When Ni$_2$Hf$_2$Si$_3$ in Cmcm is calculated with r²SCAN, the shear modulus is 102 GPa and the Young's modulus is 257 GPa.
When Bi$_2$Ag$_2$La in Cmcm is calculated with r2SCAN+rVV10, the net magnetic moment is 0.00 μB/atom.
When Ge$_4$SiS$_6$ in Cc is calculated with r2SCAN+rVV10, the shear modulus is 8 GPa and the Young's modulus is 20 GPa.
When Mg4TiN4 in P-1 is calculated with G0W0@r2SCAN, before the exciton, the calculated band gap by G0W0, before the exciton is 3.02 eV.
When CoTi$_4$Sb$_2$ in I4/mcm is calculated with r²SCAN, the formation energy is -0.50 eV/atom.
When Zr$_5$N$_4$ in I4/m is calculated with r²SCAN, the net magnetic moment is 0.00 μB/atom.
In experiments on Ba2V3O9 (P21), the volume is 14.70 Å³/atom (diffraction). We ran r2SCAN+U on Ba2V3O9 in P21 and found that its volume is 14.9 Å³/atom.
We ran r²SCAN on GaPSe$_2$S$_2$(100) surface in P2$_1$/c and found that its ionization energy is 5.86 eV.
We ran r²SCAN on RhMoP in Pnma and found that its formation energy is -0.64 eV/atom.
When ZrTiAl in P63/mmc is calculated with r²SCAN, the bulk modulus is 113 GPa.
We ran r2SCAN+rVV10 on Y$_2$SeS$_2$ in Pnma and found that its density is 4.75 g/cm³, its energy above competing phases is 17 meV/atom and its cohesive energy is 5.84 eV/atom.
We ran r²SCAN on Cu3Mo2O9 in Pnma and found that its formation energy is -1.51 eV/atom.
We ran HSE06 on TaCsB$_2$O$_6$ in Pmn2$_1$ and found that its net magnetic moment is 0.00 μB/atom.
We ran r²SCAN on TiNiSi-type NiMnSi and found that its shear modulus is 89 GPa and its Young's modulus is 224 GPa.
When Th$_4$SiAs$_3$ in P2/c is calculated with r2SCAN+rVV10, the formation energy is -1.41 eV/atom.
When Na3Ag8Pb in R3m is calculated with r²SCAN, the formation energy is -0.05 eV/atom.
We ran r²SCAN on AgCs$_3$F$_6$ in I4/mmm and found that its density is 4.68 g/cm³, its energy above competing phases is 23 meV/atom and its cohesive energy is 3.32 eV/atom.
When SnNiSb$_2$ in P-1 is calculated with HSE06, the calculated band gap is 0.00 eV.
We ran r²SCAN on Co2GeP in Pmn21 and found that its shear modulus is 118 GPa and its Young's modulus is 295 GPa.
When In$_3$Y$_6$O in Cmc2$_1$ is calculated with r²SCAN, the formation energy is -0.98 eV/atom.
When L12 Fe3Pt in Pm-3m (double counting: fixed, bands: r2scan, kelvin: 600) is calculated with r2SCAN+DMFT at 600 K with a fixed double counting, the magnetic ions' share of the states at the poorer edge of the gap by DMFT, taken as 0 if there is no gap or a wide band sets it is 0.00 %.
We ran r2SCAN+rVV10 on CdSbAs(010) surface in C2 and found that its surface energy is 0.55 J/m2.
We ran derived from AFQMC on cohesion (with the RPA's size correction) on ordered Mg$_{0.25}$Zn$_{0.75}$S in P-43m and found that its correlation contribution to the cohesive energy is 1.14 eV per atom.
When PbAl$_2$O$_7$B$_2$ in R32 is calculated with HSE06, the calculated band gap is 5.89 eV.